DFT results

Crystal & Symmetry & Case & Functional & Remark & Result & observed \\
\hline
Co5Rh4 & I4/mmm & - & r²SCAN & - & density of electronic states g(E) within roughly 0.2 eV on either side of the Fermi level 0.911 states/eV per atom; spin polarization around the Fermi energy -37.11 %; maximum local spin moment 2.108 Bohr magnetons & - \\
WV6Ge & Pm-3 & neutral missing W atom, 32-atom cell, from the pure elements & AM05 & doubtful: it includes the strain energy of another functional's geometry & defect formation energy 3.1 eV & - \\
Au2InSb & R-3m & - & PET-MAD-S 1.6 (machine-learned potential) & - & Hill shear modulus 11.83 GPa; E_Hill 33.84 GPa; C11 111.3 GPa; C12 69.78 GPa; C13 71.17 GPa; C33 85.83 GPa & - \\
trimanganese silicide & Fm-3m & As atom occupying a Si lattice site, 1 in 8 & PBEsol+DMFT & doubtful: the result may owe much to the strain of another method's geometry & max. long-lived d moment (PM state) 2.415 Bohr magnetons; largest unscreened (instantaneous) d-shell local moment 2.832 Bohr magnetons & - \\
Ag2Au2Mg3 & R-3m & (11-20) surface plane, 9.2 Å film & r²SCAN & doubtful & density of electronic states g(E) within roughly 0.2 eV on either side of the Fermi level 0.288 states/eV per atom & - \\
Al2ZnBa2 & C2/m & Hg atom occupying a Zn lattice site, 1 in 7 & optB88-vdW & doubtful: it includes the strain energy of another functional's geometry & substitution energy E_sub -0.8 eV & - \\
Sn8CdMgTe10 & P4/m & - & SOGGA & - & calculated band-gap energy 0.0 eV & - \\
TaMoSiC3 & P3m1 & - & r²SCAN & - & lattice constant a 6.374 Å; lattice parameter c 8.452 Å & - \\
rhombohedral bismuth(III) telluride & R-3m & Ru atom occupying a Bi lattice site, 1 in 14 & r2SCAN+rVV10+SOC & doubtful: it includes the strain energy of another functional's geometry & substitution energy E_sub 0.9 eV & - \\
SnNbHf & I4/mmm & (001) surface plane, 15.2 Å film & r2SCAN+SOC & - & calculated band-gap energy 0.0 eV & - \\
PtV15 & Pm-3m & - & optB88-vdW & - & density of electronic states g(E) within roughly 0.4 eV on either side of the Fermi level 1.367 states/eV per atom & - \\
cubic perovskite strontium metasilicate & - & Sc atom occupying a Sr lattice site, 1 in 8 & TASK & - & M_tot per cell 0.910 Bohr magnetons; maximum local spin moment 0.800 Bohr magnetons & - \\
BiTi & P213 & - & HSE12s & - & density of electronic states g(E) within roughly 0.4 eV on either side of the Fermi level 0.484 states/eV per atom & - \\
Bi4S5Se & C2/m & (010) surface plane, 4.0 Å film & SCAN & doubtful: it includes the strain energy of another functional's geometry & specific surface energy 0.2 J m-2 & - \\
WNbSi2C4 & P3m1 & B atom occupying a C lattice site (next to 1 Si and 3 W), 1 in 16 & GGA-PBEsol & - & substitution energy E_sub 0.6 eV & - \\
Cd2YbSb2 & P-3m1 & neutral missing Yb atom, 30-atom cell & GGA-PBEsol & - & density of electronic states g(E) within roughly 0.4 eV on either side of the Fermi level 0.248 states/eV per atom & - \\
Pt7HfCa2P3 & I-4m2 & - & MVS & - & density of electronic states g(E) within roughly 0.4 eV on either side of the Fermi level 0.299 states/eV per atom & - \\
AlGa7P8 & Pm & neutral H interstitial, 32-atom cell, from the pure elements & HSE & doubtful: it includes the strain energy of another functional's geometry & defect formation energy 2.1 eV & - \\
CdSn2O2Br2 & - & N substituting for O in a sheet, 25% N & LAK & - & electron work function 5.7 eV & - \\
Mn4VZr & F-43m & - & DFT-LDA & - & density of electronic states g(E) within roughly 0.4 eV on either side of the Fermi level 1.632 states/eV per atom; spin polarization around the Fermi energy 11.34 %; maximum local spin moment 0.705 Bohr magnetons & - \\
MoNb5Ti2 & I4/mmm & (100) surface plane, 6.8 Å film & r²SCAN & - & specific surface energy 2.2 J m-2 & - \\
Mo3Ta2 & P4/mmm & (101) surface plane, 12.5 Å film & GGA-PBEsol & - & specific surface energy 3.6 J m-2 & - \\
Ga2GeSe & I-42d & (110) surface plane, 10.1 Å film & GGA-PBEsol & - & ionization potential 4.8 eV & - \\
Ir3V2Mg & P4/mmm & (101) surface plane, 8.2 Å film & GGA-PBEsol & - & specific surface energy 2.7 J m-2 & - \\
TaNb2WC4 & R3m & (11-20) surface, 4.7 Å film & HSE & doubtful: it includes the strain energy of another functional's geometry & specific surface energy 3.3 J m-2 & - \\
Co4Y2Si3P & P4mm & neutral H interstitial, 40-atom cell & r²SCAN & - & density of electronic states g(E) within roughly 0.4 eV on either side of the Fermi level 0.493 states/eV per atom; M_tot per cell 5.128 Bohr magnetons; maximum local spin moment 0.717 Bohr magnetons & - \\
Hf4Y3LaO14 & R-3m & - & PBE0 & - & calculated band-gap energy 5.9 eV & - \\
AgAuMgSr & R3m & - & v2-sregTM & - & density of electronic states g(E) within roughly 0.2 eV on either side of the Fermi level 0.462 states/eV per atom; ⟨vF⟩ 7.413 10⁵ m/s & - \\
silver aluminum disulfide & P3m1 & Pt atom occupying an Al lattice site, 1 in 9 & GGA-PBEsol & doubtful: the moment doesn't fit the electron count, so bands are partly filled on this k-mesh & calculated widest gap in the density of states around EF 1.387 eV; calculated energy gap between occupied and unoccupied states 0.000 eV & AgAlS2 (I-42d): band gap = 3.19 eV (the energy of the direct band-edge exciton, at 300 K, by thermoreflectance spectroscopy, on a single crystal) \\
sodium bisulfide & R3m & - & r2SCANh & - & calculated widest gap in the density of states around EF 4.573 eV; calculated energy gap between occupied and unoccupied states 4.573 eV & - \\
ThCs2IBr5 & I4mm & - & r²SCAN & - & directional harmonic mean hole mass ⟨1/mh*⟩⁻¹ 1.176 m₀; mixing energy relative to Cs2ThI6 and Cs2ThBr6 in the Fm-3m structure 3.808 meV per atom & - \\
Cd3HgSe4 & Pm & - & r²SCAN & - & lattice constant a 7.098 Å; b-axis length 4.349 Å; lattice parameter c 7.525 Å & - \\